{"formula": "Ti₃Pd₃GeSi₂", "sg": "P6̄2m", "case": "biaxially strained by -2.4% in the (0001) plane", "xc": "DFT-PBE", "calculated band gap [eV]": 0.0}
{"formula": "rock salt zirconium nitride", "measured": "bulk modulus = 216 GPa (single crystal, from measured single-crystal elastic constants)", "xc": "DFT-PBE", "bulk modulus K [GPa]": 250}